First-principles data

PBEsol ΔSCF, scaled to measurement predicts that CsLaP2S6 (P21/c) has a lowest Ce³⁺ 4f–5d absorption energy of 3.56 eV and a photon energy of Ce(III) 5d-4f luminescence of 2.94 eV. r2SCAN+U ΔSCF, scaled to measurement gives SrBa$_{2}$TeO$_{6}$ (R$\bar{3}$) a lowest Ce³⁺ 4f–5d absorption energy of 3.35 eV.